First-principles data

In2GaAlN4 (space group P3m1), (11-20) surface, 6.7 Å film by HSE06@PBE => calculated band gap Eg 1.89 eV
BiSbSTe2 (space group R3m), sheet, 3 layers by r²SCAN+D3(BJ) (remark: doubtful) => ionization potential 4.81 eV
TiW (space group Cmmm), (010) surface, 9.0 Å film by r²SCAN+rVV10 => E_vac − EF 4.89 eV
InSc2BN4 (space group Cm), (010) surface, 3.4 Å film by HSEsol (remark: doubtful: the cells may differ in a second way, such as a distortion that only some of them made, so their differences needn't come from the stated change) => ionization potential 5.59 eV
GaTe (space group I4/mcm) by r2SCAN meta-GGA => average volume per atom 28.6 Å³/atom; vs measured: GaTe (C2/m): volume 29.94 Å³/atom (diffraction)
ZnGeP2 (space group P-4m2) by r²SCANh => calculated maximum gap around the Fermi energy 0.976 eV, calculated energy of the lowest unoccupied state relative to the highest occupied state 0.976 eV; vs measured: ZnGeP2 (I-42d): band gap 2.2 eV
(100)-oriented Sr2InSbN4 surface (space group C2/m), 11.6 Å film by DFT (PBE) => γ_surf 1.55 J/m^2
ScS, (001)-oriented film, about 8 Å thick, with Sn for the outermost Sc by DFT (PBEsol) => ⟨dNN⟩ 2.642 Å, out-of-plane distance between the outermost atoms 7.205 Å, substituent–host nearest-neighbor distance in the film 2.764 Å
delta-Ni2Si, Au substituting for Ni (site 2 of 2), 6.25% Au by r2SCAN meta-GGA => electronic DOS in a window of about ±0.4 eV centered on the Fermi energy 0.398 states/eV per atom
GdY2Fe9 (space group R3m) by SevenNet-0 (machine-learned potential) => GH 34.80 GPa, isotropic Young's modulus in the Voigt–Reuss–Hill (VRH) scheme 92.37 GPa, maximum zone-centre vibrational frequency of the computational cell 305.2 cm^-1, Hill-averaged Poisson ratio 0.327, polycrystalline longitudinal sound velocity 4.220 km/s, isotropic aggregate VS 2.139 km/s
PbO (space group P4/nmm), two-dimensional crystal, 1 layer by DFT-LDA => calculated direct band gap 2.693 eV; vs measured: bulk PbO (P4/nmm): smallest direct gap 2.84 eV (300 K, optical absorption)
TiSiO4 (space group Imm2), (110) surface, 9.7 Å film by rigid-ion Morse (force field) => γ_surf 1.32 J/m^2